With r2SCAN meta-GGA, we obtain for a (041)-oriented surface of NpSmO4 [Fddd, no. 70] a surface energy per unit area of 0.96 J m-2. With r2SCAN meta-GGA, we obtain for MnYGe [Pnma, no. 62] a total magnetic moment per atom of 0.00 μ_B/atom. With r2SCAN meta-GGA, we obtain for ThNi2 [Cmmm] a density of 10.68 g/cm^3, a decomposition energy (negative if stable) of 36 meV atom⁻¹, a cohesive energy of the solid of 5.45 eV/atom and a DOS at the Fermi level of 1.04 per eV per atom. With r²SCAN+rVV10, we obtain for TaCsTe3 [P63/mmc, no. 194] a total magnetic moment per atom of 0.00 μ_B/atom. With HSE06 hybrid DFT, we obtain for Ga2Hg3Se6 [R3, no. 146] a bulk modulus K at the HSE06 level of 34.7 GPa, an elastic shear modulus μ at the HSE06 level of 16 GPa and a Young's modulus E from the HSE06 hybrid functional of 42 GPa. Calculations on Ni5O6 [C2/m, no. 12] with HSE06 hybrid DFT yield a site magnetic moment (max.) of 1.67 μ_B, a magnetization of 0.00 T and an energy by which FM order is favored over the best competing order of -56 meV per magnetic atom. With r2SCAN meta-GGA, we obtain for a (101)-oriented surface of Zn9Ni2Ba [I41/amd, no. 141] (without spin polarization) a surface energy per unit area of 1.04 J m-2. Calculations on NiAs-type NiTe [P63/mmc, no. 194] (without spin polarization) with r2SCAN meta-GGA yield a formation energy from the elements of -0.15 eV/atom. Experiment gives NiTe (P63/mmc) a formation enthalpy of -39 kJ/mol (298 K). With r²SCAN+U, we obtain for Sc2MnO4 [Fd-3m, no. 227] a total magnetic moment per atom of 0.00 μ_B/atom. Calculations on MnCuTlS2 [I-4m2, no. 119] with r2SCAN meta-GGA yield a site magnetic moment (max.) of 3.92 μ_B, a magnetization of 0.00 T and an energy by which FM order is favored over the best competing order of -177 meV per magnetic atom. Calculations on V3GaO8 [Cm, no. 8] with PBE0 yield a site magnetic moment (max.) of 0.70 μ_B, a magnetization of 0.00 T and an energy by which FM order is favored over the best competing order of -19 meV per magnetic atom. Calculations on the (11-23) surface of BI3 [P63/m] with r²SCAN+rVV10 yield a surface energy per unit area of 0.12 J m-2. Calculations on Mn2PrSi2 [I4/mmm, no. 139] with r2SCAN meta-GGA yield a density of 5.65 g/cm^3, a decomposition energy (negative if stable) of -82 meV atom⁻¹ and a DOS at the Fermi level of 0.61 per eV per atom. Experimentally, Mn2PrSi2 (I4/mmm) has a density of 5.94 g/cm³ (ThCr2Si2 type, powder, 293 K, from lattice constants, neutron diffraction). Calculations on Sn5Te6 [C2/m, no. 12] with r²SCAN+rVV10 yield a density of 6.38 g/cm^3, a decomposition energy (negative if stable) of 16 meV atom⁻¹, a cohesive energy of the solid of 3.19 eV/atom and a DOS at the Fermi level of 0.45 per eV per atom. With derived from r²SCAN and from the RPA on formation and cohesion (on r²SCAN's orbitals), we obtain for CaLaGe2 [Amm2] a RPA correction to the DFT formation energy of 0.091 eV/atom. With r²SCAN+rVV10, we obtain for In2Si2O7 [C2/m, no. 12] a total magnetic moment per atom of 0.00 μ_B/atom. With r²SCAN+rVV10, we obtain for cubic GeTe a shear modulus G of 48 GPa and a tensile modulus of 111 GPa. Experimentally, GeTe (R3m) has a shear modulus of 20 GPa (resonant ultrasound spectroscopy at room temperature). Experimentally, GeTe (rhombohedral, R3m) has a Young's modulus of 58.5 GPa (ceramic, 300 K, derived from ultrasonic sound velocities). With r2SCAN meta-GGA, we obtain for Ru5TiSi4 [P4/mmm, no. 123] a formation energy from the elements of -0.70 eV/atom. Calculations on a (010)-oriented surface of MnVOF5·4H2O [P21, no. 4] with r²SCAN+U+rVV10 (remark: perhaps lowered by a distortion) yield a surface energy per unit area of 0.23 J m-2. With r2SCAN meta-GGA, we obtain for AlMn5 [P4/mmm, no. 123] a bulk modulus B_0 of 67 GPa. Calculations on Ga4SnO7 [Pmn21] with HSE06 hybrid DFT yield a theoretical lowest direct bandgap of 4.25 eV and a theoretical band gap including spin-orbit coupling of 3.89 eV. Calculations on a (01-12)-oriented surface of gamma2-Al8Mn5 with r2SCAN meta-GGA yield a surface energy per unit area of 1.59 J m-2. Calculations on Al16Fe7Ti6 [Fm-3m, no. 225] with PBEsol+DMFT at 600 K with a fixed double counting yield a proportion of states on the magnetic ions at the poorer edge of the DMFT band gap, defined as 0 if the gap is absent or set by a broad band of 0.00 %. Calculations on OsYSr2O6 [P4/mnc, no. 128] with HSE06 hybrid DFT yield a theoretical energy band gap of 2.11 eV.